MACE-MPA-0 (machine-learned potential) run on PbFCl-type ZrOS, under uniaxial strain of +1% in the [110] direction finished: mean atomic volume = 14.0 Å³ per atom; vs experiment: unstrained ZrOS (P213): volume 15.40 Å³/atom (diffraction)
LAK run on SrAl2Si2 in P-3m1, P = 3 GPa finished: mean atomic volume = 21.9 Å³ per atom
GGA-PBE run on ordered LiTa0.5Nb0.5O3 in R-3, P = 5 GPa finished: mean atomic volume = 10.5 Å³ per atom
MACE-MPA-0 (machine-learned potential) run on HfRhGe in P-62m finished: mean atomic volume = 16.6 Å³ per atom
revTPSS run on CsCl-type HfRu finished: mean atomic volume = 16.5 Å³ per atom; vs experiment: volume 16.90 Å³/atom (diffraction)
MACE-MPA-0 (machine-learned potential) run on ordered Ba0.5Ca0.5ZrO3 in P4/mmm finished: mean atomic volume = 14.9 Å³ per atom
LAK run on ordered W0.8Mo0.2N in P-6m2, biaxial ε∥ = -2%, (0001) plane finished: mean atomic volume = 10.1 Å³ per atom
GGA-PBEsol run on La2NCl3 in Ibam, biaxial ε∥ = +0.5%, (001) plane finished: mean atomic volume = 23.8 Å³ per atom
rev-vdW-DF2 run on WMo2TaTe8 in Pm finished: mean atomic volume = 26.4 Å³ per atom
PW91 run on NbRu2Ir in Fm-3m finished: mean atomic volume = 15.2 Å³ per atom
GGA-PBE run on Ti6InSb in P-6m2, P = 7.5 GPa finished: mean atomic volume = 16.9 Å³ per atom
PET-OMat-S (machine-learned potential) run on W in Im-3m, +2% biaxial strain in the (001) plane finished: mean atomic volume = 16.6 Å³ per atom; vs experiment: unstrained W (Im-3m): volume 15.85 Å³/atom (diffraction)